- MgSnBi2 in I-42d: r²SCAN average volume per atom 37.6 A^3/atom
- alpha-tin monosulfide in Pnma, 1.5 GPa: r²SCAN-L average volume per atom 24.4 A^3/atom [lab value: SnS (Pnma) at ambient pressure: volume 24.19 Å³/atom (diffraction)]
- ordered Sc0.5Al0.5N in P3m1: OFR2 average volume per atom 12.3 A^3/atom
- PtPdIn in C2/m: MACE-MPA-0 (machine-learned potential) average volume per atom 17.0 A^3/atom
- 1T-tantalum diselenide in P-3m1, uniaxial strain ε = -0.8% along [11-20]: rVV10 average volume per atom 22.7 A^3/atom [lab value: unstrained TaSe2 (P63/mmc): volume 21.67 Å³/atom (diffraction)]
- Hg4CdSe2Te3 in Imm2, (010)-plane biaxial strain: -0.5%: Stillinger-Weber (force field) average volume per atom 31.2 A^3/atom
- gamma-silicon nitride, uniaxial strain ε = +1.5% along [111]: r²SCAN average volume per atom 8.4 A^3/atom [lab value: unstrained Si3N4 (P63/m): volume 10.39 Å³/atom (200 K, diffraction)]
- ordered In0.5Ga0.5N in P-4m2, 15 GPa: PBEsol average volume per atom 12.3 A^3/atom